Computed values

rhombohedral ScZrTa4C4 [R-3m, No. 166] by DFT-r2SCAN → net magnetic moment 0.00 μB/atom
orthorhombic La6NbNi [Pmma, No. 51] by DFT-r2SCAN (remark: the magnetic order is undecided) → net magnetic moment 0.08 μB/atom
triclinic HgNiSe2 [P1, No. 1] by r2SCAN+rVV10 → formation energy -0.29 eV/atom
hexagonal SrZnSn [P6_3/mmc, No. 194] by DFT-r2SCAN → density 5.33 g/cm³, cohesive energy 2.80 eV/atom, states at Fermi level 0.127 per eV per atom
Ca4HfAs4 [P212121] by DFT-r2SCAN → computed least direct gap 1.67 eV
rutile hafnia by DFT-r2SCAN → shear modulus 109 GPa, Young's modulus 281 GPa; vs expt.: HfO2 (P21/c): shear modulus 109.2 GPa (powder, sonic resonance at room temperature); HfO2 (monoclinic, P21/c): Young's modulus 240 GPa (298 K)
tetragonal strontium iodide (SrI2) [P4_2/nmc, No. 137] by DFT-r2SCAN → computed band gap 3.70 eV
orthorhombic praseodymium trihydride (PrH3) [Pmmn, No. 59], (110) slab by DFT-r2SCAN → surface energy 0.72 J/m2